Calculated properties

NiCu9 (Cm) | PBEsol | calculated bandgap 0.00 eV; vs experimental value: Cu0.9Ni0.1 (alloy): band gap 0 eV (metallic, no gap)
tetragonal sodium zinc arsenate (NaZnAsO4) (I-4, no. 82) | HSE06 | calculated bandgap 4.92 eV
tetragonal V4FeTe4 (I4/m, no. 87) | r2SCAN (remark: doubtful: the gap is so narrow that the bands may be crossed or inverted) | calculated bandgap 0.11 eV
tetragonal YCu2GeP (I4mm, no. 107) | r2SCAN | calculated bandgap 0.00 eV
cubic niobium metal (Nb) (Fd-3m, no. 227) | HISS | calculated bandgap 0.00 eV; vs experimental value: Nb (Im-3m): band gap 0 eV (a metal, no gap)
orthorhombic GeHfO4 (Amm2, no. 38) | HSE06 | calculated bandgap 6.11 eV
rhombohedral Ba2BiTaO6 (R-3, no. 148) | HSE06 (remark: doubtful: the cell's symmetry or starting geometry may have kept it from a lower structure) | calculated bandgap 3.60 eV; vs experimental value: Ba2BiTaO6 (R-3): band gap 3.2 eV (film, 40 nm, optical absorption)
C6H14N2 (P21/c) | HSE06+D3 | calculated bandgap 5.79 eV
TbNiC2 (Amm2) | MS-B86bl | calculated bandgap 0.00 eV
ε-Bi2O3 (Pccn), -1.2% biaxial strain in the (001) plane | r2SCAN | calculated bandgap 2.63 eV; vs experimental value: unstrained Bi2O3 (α, monoclinic, P21/c): band gap 2.8 eV
tetragonal Lu2Pt5Si2 (P4/mmm, no. 123) | HSEsol | calculated bandgap 0.00 eV
cubic Cs3SO4H (P-43m, no. 215), uniaxial [111] strain of +1% | DD-PBE0 | calculated bandgap 5.55 eV